At the PBEsol level, AlMg2 (C2/c) shows a bulk modulus B_0 of 49 GPa.
According to SevenNet-l3i5 (machine-learned potential), GaMnCo2 (P4/mmm) (initial space group P4/mmm, form 2) (remark: doubtful: it relaxed to a cell whose proportions differ from the given one's by over 8%) has a bulk modulus B_0 of 115 GPa.
At the LDA level, Ba2Se3 (P-1) shows a bulk modulus B_0 of 41 GPa.
At the r²SCAN level, CaPt2AlSi (P4/nmm) shows a bulk modulus B_0 of 127 GPa.
At the r²SCAN level, Al3ScN4 (P-43m) shows a bulk modulus B_0 of 191 GPa.
According to SevenNet-l3i5 (machine-learned potential), In2AuNi5 (I4/mmm) (lattice fixed to that of CoNi5In2) has a bulk modulus B_0 of 202 GPa.
At the PBEsol level, LiH2OCl (Pmma) shows a bulk modulus B_0 of 31 GPa.
At the HSE06 level, BiTi2As (R-3m) shows a bulk modulus B_0 of 105 GPa.
According to GAM, Hg4STe3 (P3m1) has a bulk modulus B_0 of 29 GPa.
According to r2SCAN+rVV10, MgMoO4 (C2/c) has a bulk modulus B_0 of 63 GPa.
According to PBEsol, SrB2PtO6 (R-3) has a bulk modulus B_0 of 126 GPa.
According to HSE06, ScPt3Ge (P4mm) has a bulk modulus B_0 of 137 GPa.
According to PBEsol, NiPd5Fe6 (Immm) has a bulk modulus B_0 of 199 GPa.
According to r2SCAN+D3(BJ), Bi2S2Se (R-3m) has a bulk modulus B_0 of 35 GPa.
According to PBEsol, fluorite-type LaH2 (Fm-3m) has a bulk modulus B_0 of 67 GPa. Measurements on it find a bulk modulus of 66.7 GPa (at room temperature, by high-pressure x-ray diffraction).
At the PET-OMAD-S (machine-learned potential) level, HgAuSc4C2 (P-6m2) shows a bulk modulus B_0 of 90 GPa.
According to PBEsol, AuCuK2C4 (P4/mmm) (lattice fixed to that of Rb2CuAuC4) has a bulk modulus B_0 of 28 GPa.
According to r²SCAN, InAl5NP3As2 (Pm) has a bulk modulus B_0 of 87 GPa.
At the MACE-MPA-0 (machine-learned potential) level, LaNbO4 (I41/amd) shows a bulk modulus B_0 of 102 GPa. As measured, LaNbO4 (C2/c) has a bulk modulus of 111 GPa (high-pressure study to 3.3 GPa).
At the PET-MAD-S 1.6 (machine-learned potential) level, Ir2RuWO8 (Cmm2) shows a bulk modulus B_0 of 239 GPa.
According to HSE06, SnTe3 (P4/nmm) has a bulk modulus B_0 of 45 GPa.
According to MACE-MPA-0 (machine-learned potential), Nb3TaTi (Fmm2) has a bulk modulus B_0 of 148 GPa.
According to MACE-MPA-0 (machine-learned potential), Al2YLaO6 (Imm2) has a bulk modulus B_0 of 187 GPa.
At the PET-OMAD-S (machine-learned potential) level, AgZr4 (C2/m) shows a bulk modulus B_0 of 94 GPa.